Computed values

| Compound | Symmetry | Case | measured | Method | Remark | Result |
|---|---|---|---|---|---|---|
| tetragonal CsRbK2Ca4Bi4 | I4mm | - | - | PBEsol | - | harmonic average of the effective mass of holes over crystal directions 2.289 m_0 |
| MgZnO2 | R-3m | - | MgZnO2 (alloy, P63mc): band gap 4.5 eV (film) | PBEsol+D3 | - | calculated E_g (direct) 3.064 eV |
| monoclinic AlNi2Cu5 | C2/m | - | - | PBEsol | - | unit cell dimension a 8.076 Å; lattice parameter b 3.535 Å; cell length c 7.059 Å; ρ 8.470 g/cc; average nearest-neighbor distance ⟨d_NN⟩ 2.484 Å; angle β between the conventional lattice vectors a and c 116.0 degrees |
| PdNi6 | C2/m | - | - | EAM (force field) | - | average volume per atom 11.5 Å3/atom |
| trigonal RbCrTeO6 | P312 | P = 10 GPa | - | HSE06 | - | magnetization M 0.11 μ_B/atom |
| C14H16Cu2N8S4 | P-1 | - | - | PBEsol+SOC | - | calculated bandgap 0.26 eV |
| orthorhombic LiUFe4As4 | Cmmm | - | - | PBEsol | - | average volume per atom 14.8 Å3/atom |
| triclinic PdO2F2 | P-1 | - | - | MS1 | doubtful | harmonic average of the effective mass of holes over crystal directions 4.285 m_0 |
| rhombohedral Sc6C3N2 | R-3m | - | - | r2SCAN | - | stiffness matrix element C44 70.33 GPa; isotropic Poisson ratio (VRH) 0.330; polycrystalline longitudinal elastic wave velocity v_l 7.539 km s⁻¹; transverse sound velocity v_t of the polycrystalline aggregate 3.796 km s⁻¹; θ_D^el 510.4 K |
| tetragonal Sr2AgBi | P4/mmm | P4/mmm starting geometry (form 2) | - | HSE06 | doubtful: it includes the strain energy of another functional's geometry | ΔE relative to P4/mmm (form 1) -71.99 meV per atom |
| orthorhombic V4O9 | Pnma | +1.5% [010] uniaxial strain | - | TM | - | magnetization M 0.15 μ_B/atom |
| orthorhombic SrTaNO2 | Pmc21 | - | - | r2SCAN | - | CBM effective mass 0.61 m_0 |